Computed values

formula; symmetry; case; functional; remark; result; experiment
MnVN2Br2; P-6m2; -; GGA-PBEsol; -; "DOS near EF (about ±0.2 eV) 0.454 states/eV per atom; spin polarisation in the vicinity of the Fermi level 39.39 %; maximum spin magnetic moment on a single atom 4.324 μB"; -
SnSiO₄; Cmmm, No. 65; +3% shear deformation between [010] and [100]; rigid-ion Morse (force field); -; "strain energy per atom 2.998 meV/atom; shear stress τ 3.152 GPa"; -
2H-CuInO2; P63/mmc; at 8 GPa; PET-OMAD-S (machine-learned potential); -; cell volume per atom 12.9 A^3/atom; CuInO2 (R-3m) at ambient pressure: volume = 13.60 Å³/atom (diffraction)
Al₂B₄N₃P₃; P3m1, No. 156; -; DFT-LDA; doubtful: it includes the strain energy of another functional's geometry; enthalpy of formation -0.06 eV atom⁻¹; -
Ti3Hf2C2N3; Imm2; -1% biaxial strain in the (001) plane; r2SCAN meta-GGA; -; "DOS near EF (about ±0.2 eV) 0.332 states/eV per atom; strain energy per atom 4.220 meV/atom; avg. in-plane stress (+ = tension) -6.229 GPa"; -
InAl₂P₂As; P3m1, No. 156; -; GGA-PBEsol; -; cell volume per atom 22.9 A^3/atom; -
TaMo₆; Fmmm, No. 69; ε_[010] = +2%, uniaxial; GGA-PBE; -; cell volume per atom 16.2 A^3/atom; -
Zr₂Br₃Cl₅; P1, No. 1; -; DFT-LDA; -; cell volume per atom 27.0 A^3/atom; -
Hf₂Zr₃N₅; I4/mmm, No. 139; -; PET-OMat-S (machine-learned potential); -; compression modulus 243 GPa; -
NbMo; Cmmm, No. 65; +5.4% shear deformation between [010] and [001]; GGA-PBEsol; -; calculated energy gap 0.00 eV; -
Ca₂ZrTiO₆; P4/mmm, No. 123; -; GGA-PBE; -; calculated energy gap 1.70 eV; -
Hf2Zr3Ti3Si8; Pmm2; at 12 GPa; r2SCAN meta-GGA; -; "lattice parameter along the a axis 3.726 Å; b lattice parameter 7.577 Å; cell parameter along the c axis 8.612 Å; ρ 6.823 g/cc; mean distance to the closest neighbouring atom 2.632 Å; min. Hf–1NN distance 2.673 Å"; -
wurtzite ZnS; P6₃mc, No. 186; (0001) plane strained biaxially by -1.6%; HSE06@PBE; -; calculated energy gap 3.47 eV; unstrained ZnS (2H, P63mc): band gap = 3.91 eV (2 K, gap at Gamma)
WSiC₂; P6₃mc, No. 186; (0001) plane strained biaxially by +1.5%; GGA-PBE; -; lowest q = 0 optical phonon frequency ν_opt (minus sign if imaginary) 52.79 cm^-1; -
cubic perovskite BiAlO₃; -; -; PBE+D3(BJ); -; enthalpy of formation -2.14 eV atom⁻¹; -
B2 ZrRu; Pm3̄m, No. 221; -; GGA-PBE; -; cell volume per atom 17.5 A^3/atom; volume = 17.21 Å³/atom (diffraction)
RuNi₂Sn; Fm3̄m, No. 225; -; MACE-MPA-0 (machine-learned potential); without LO-TO splitting; highest-frequency Γ mode without LO–TO splitting 182 cm^-1; -
Ge₂Si; C2/m, No. 12; -; r2SCAN meta-GGA; -; "G_VRH 60.07 GPa; polycrystalline Young's modulus (Hill) 144.8 GPa; isotropic Poisson ratio (VRH) 0.206; HV (empirical estimate) 9.070 GPa; longitudinal wave speed cL in a polycrystal 6.080 km/s"; -
rutile MgF₂; -; (001) biaxial strain, ε∥ = -3.6%, ε⊥ = 0; PBE+D3; -; "strain energy per atom 21.11 meV/atom; avg. in-plane stress (+ = tension) -8.869 GPa"; -
MnFe₂Al; R3̄m, No. 166; (112̄0) plane strained biaxially by -2%; SevenNet-l3i5+D3(BJ) (machine-learned potential); -; "strain energy per atom 11.12 meV/atom; avg. in-plane stress (+ = tension) -8.301 GPa"; -
LaTeCl; P4/nmm, No. 129; -; PET-OMat-S (machine-learned potential); -; cell volume per atom 28.8 A^3/atom; -
gamma-Si₃N₄; -; -; GGA-PBE; without LO-TO splitting; highest-frequency Γ mode without LO–TO splitting 936 cm^-1; Si3N4 (P63/m): highest zone-centre phonon = 1047 cm⁻¹ (Raman)
CuGeO2; P4/nmm; -; rev-vdW-DF2; -; DOS near EF (about ±0.2 eV) 0.272 states/eV per atom; -
TiO2; P42/mnm; on the lattice of SnO2; GGA-PBEsol; -; mh* (harmonic average over directions) 2.550 m_e; unstrained TiO2 (anatase, I41/amd): hole mass = 0.8 m_e
Rb₂Fe₂Nb₄O₁₃; C2/m, No. 12; -; PBE+U; -; net magnetization 0.38 μB/atom; -
In4AlP5; Imm2; at 8 GPa; GGA-PBE; -; "lattice parameter along the a axis 4.007 Å; b lattice parameter 20.05 Å; cell parameter along the c axis 5.656 Å; ρ 4.685 g/cc; mean distance to the closest neighbouring atom 2.417 Å; min. P–1NN distance 2.313 Å"; -
WMoSe₃Te; P3m1, No. 156; ε_[112̄0] = -1.5%, uniaxial; DFT-LDA; -; calculated energy gap 0.70 eV; -
Ru₄PdNi₃Si₄; Pm, No. 6; ε_[010] = +0.5%, uniaxial; r2SCAN meta-GGA; -; "DOS near EF (about ±0.4 eV) 0.670 states/eV per atom; strain energy per atom 0.216 meV/atom; longitudinal stress in uniaxial tension (+) or compression (−) 1.216 GPa"; -
MgZn₂HgSe₄; Pmm2, No. 25; (001) plane strained biaxially by +1%; r2SCAN meta-GGA; -; cell volume per atom 25.3 A^3/atom; -
GaY₂N₃; P3m1, No. 156; -; GGA-PBEsol; -; "ρ 5.120 g/cc; mean distance to the closest neighbouring atom 2.104 Å; lattice parameter along the a axis 3.607 Å; cell parameter along the c axis 16.67 Å; average Y-site bond length (4 nearest neighbors) 2.219 Å"; -
beta-Ga₂O₃; -; -; GGA-PBEsol; -; low-frequency dielectric constant 11.8; static permittivity = 9.8
W2S3Se; P3m1; -0.5% biaxial strain in the (0001) plane; PBE+D3(BJ); -; strain along the (0001) plane normal 0.171 %; -